Gd3InO6 (R-3, No. 148) by r2SCAN => average volume per atom 15 Å³/atom
Sb2AsSe2 (C2/m) by r²SCAN+rVV10 => average volume per atom 27 Å³/atom
AlFeO5Ti (Cmc21, No. 36) by r²SCAN+U => average volume per atom 11 Å³/atom
Ca2ScNbO6 (P21/c) by r2SCAN => average volume per atom 12 Å³/atom
FeNiP (P-62m, No. 189) by r2SCAN => average volume per atom 11 Å³/atom
LiRbS (P4/nmm, No. 129) by r2SCAN => average volume per atom 24 Å³/atom [experiment: volume = 23.67 Å³/atom (diffraction)]
Ca3Cu4Ge4 (Immm, No. 71) by r2SCAN => average volume per atom 18 Å³/atom
Zn2SiTe4 (I-42m) by r²SCAN+rVV10 => average volume per atom 30 Å³/atom